Computed values

cubic perovskite rubidium lead fluoride by r²SCAN -> volume 22.1 Å³ per atom
K2Hg6S7 [P-421m] by HSEsol -> volume 27.2 Å³ per atom
K4Ag3O4 [C2/m] by r²SCAN -> volume 20.4 Å³ per atom
HfIr2Sn2Sb [P3m1] by r²SCAN -> volume 21.2 Å³ per atom
RbAu2Br6Cl [Cc] by r²SCAN+rVV10 -> volume 31.0 Å³ per atom
K2MnCrO4 [I-4] by PBE -> volume 16.3 Å³ per atom
VOsB4 [Pmma] by PBE -> volume 8.8 Å³ per atom
vacancy-ordered double perovskite rubidium hexaiodoplatinate by r²SCAN+rVV10 -> volume 38.8 Å³ per atom; vs expt.: volume 39.20 Å³/atom (diffraction)
BeIn2Te4 [I-4] by rev-vdW-DF2 -> volume 31.8 Å³ per atom
potassium beryllium phosphate [Pna21] by r²SCAN0 -> volume 12.3 Å³ per atom; vs expt.: volume 12.51 Å³/atom (diffraction)
ZnV2O4 [I41/a] by r²SCAN+U -> volume 10.6 Å³ per atom; vs expt.: ZnV2O4 (Fd-3m): volume 10.62 Å³/atom (diffraction)
Rb3MoCl6 [R-3] by r²SCAN+U -> volume 32.6 Å³ per atom